| compound | symmetry | system | functional | remark | result | experiment |
|---|---|---|---|---|---|---|
| GeN4O2Si2Ti | No. 1 | - | SevenNet-l3i5 (machine-learned potential) | - | elastic-constant Debye temperature T_D 585.3 K | - |
| W3Mo | Cmmm | (010) surface, 6.7 Å film | PBE | doubtful | density of states within about 0.2 eV of the Fermi energy 0.890 states/eV per atom | - |
| ordered Na0.5Li0.5H2N | No. 43 | - | PET-OMAD-S (machine-learned potential) | - | bulk modulus K 21 GPa | - |
| ordered MoS0.75Te0.5Se0.75 | No. 6 | - | LDA | doubtful | effective mass of electrons 0.53 mₑ | - |
| A15 Nb3Al | Pm-3n | - | PET-MAD-S 1.6 (machine-learned potential) | - | largest normal-mode wavenumber at the simulation cell's Brillouin-zone center 280.3 1/cm | - |
| (0001) phenacite-type germanium nitride surface | - | thickness t = 4.7 Å | PBE+D3 | doubtful: it includes the strain energy of another functional's geometry | surface energy σ 2.16 J/m² | - |
| Al6Se5S | Cm | neutral Al vacancy (site 6 of 6), 36-atom cell, from the pure elements | r²SCAN+D3(BJ)-ATM | doubtful: it includes the strain energy of another functional's geometry | defect formation enthalpy ΔH_f 2.80 eV | - |
| rock-salt magnesium sulfide | No. 225 | - | BLYP | - | volume per atom 18.8 Å3/atom | volume 17.61 Å³/atom (diffraction) |
| (010) ordered Sn0.4Ge0.6Se0.2Te0.8 surface | No. 8 | thickness t = 4.2 Å | PBEsol | doubtful: the k-mesh, or the interpolation on it, may be too coarse | computed E_g 0.56 eV | - |
| MoSTe | No. 160 | 2D form, 1 layer thick | rev-vdW-DF2 | doubtful | E_vac − E_VBM 6.11 eV | - |
| double perovskite strontium magnesium tungstate | No. 87 | neutral W-on-Mg antisite (W_Mg), supercell of 40 atoms | r²SCAN+D3(BJ)-ATM | - | computed largest eigenvalue gap in the neighborhood of the Fermi level 2.369 eV; computed energy gap between occupied and unoccupied states 0.000 eV | undoped Sr2MgWO6 (I4/m): optical gap 3.6 eV (at room temperature, from the onset of optical absorption) |
| Fe | Fm-3m | (111) surface, 11.8 Å film | PBEsol | doubtful | surface energy σ 3.13 J/m² | Fe (Im-3m): mean surface energy 2.1 J/m² (generally measured just below the melting point) |
| GaMgO4Sc | No. 160 | neutral Sc monovacancy (V_Sc), supercell of 28 atoms | PBEsol | - | average nearest-neighbor outward relaxation at the defect site 0.255 Å; greatest distance moved by any host atom 0.400 Å | - |
| tantalum pentoxide | No. 12 | P substituting for O (P_O) (site 1 of 3), x_P = 20% | PBE | doubtful: the moment doesn't fit the electron count, so bands are partly filled on this k-mesh | total spin magnetic moment of the cell 0.807 Bohr magnetons; maximum site-projected spin moment 0.250 Bohr magnetons | - |
| (0001) IrRu2 surface | No. 164 | thickness t = 6.6 Å | optB88-vdW | - | work function φ 5.35 eV | - |
| CuP2 | P21/c | (001) surface, 13.7 Å film | PBE | - | E_vac − E_VBM 5.34 eV | - |
| RbNaH2O2 | Pm | - | r²SCAN | - | computed largest eigenvalue gap in the neighborhood of the Fermi level 3.102 eV; computed energy gap between occupied and unoccupied states 3.102 eV | - |
| stishovite (SiO2) | P42/mnm | (100) surface, 14.8 Å film | r²SCAN | doubtful: it includes the strain energy of another functional's geometry | surface energy σ 1.38 J/m² | SiO2 (amorphous, fused silica): mean surface energy 0.3 J/m² (approximate, solid-vapour) |
| In6Ga2Se5S3 | Pm | Br substituting for Se (site 1 of 5), 20% Br | r²SCAN | doubtful: the moment doesn't fit the electron count, so bands are partly filled on this k-mesh | total spin magnetic moment of the cell 0.801 Bohr magnetons; maximum site-projected spin moment 0.089 Bohr magnetons | - |
| (11-20) ordered Mg0.25Zn0.75O surface | No. 156 | thickness t = 4.9 Å | PBE | doubtful: it includes the strain energy of another functional's geometry | surface energy σ 1.23 J/m² | - |
| Rb4Au7Sn2 | R-3m | - | PBEsol | - | volume per atom 29.8 Å3/atom | volume 29.88 Å³/atom (diffraction) |
| (11-20) ordered In0.6Ga0.4P0.6As0.4 surface | No. 160 | thickness t = 8.2 Å | HSEsol | - | E_vac − E_VBM 5.54 eV | - |
| (100) gallium antimonide surface | No. 119 | thickness t = 16.4 Å | PBE | - | density of states within about 0.2 eV of the Fermi energy 0.394 states/eV per atom | - |
| delafossite silver aluminate | No. 166 | neutral O monovacancy (V_O), 28-atom supercell, elemental reference states | PBEsol | doubtful: it includes the strain energy of another functional's geometry | defect formation enthalpy ΔH_f 4.98 eV | - |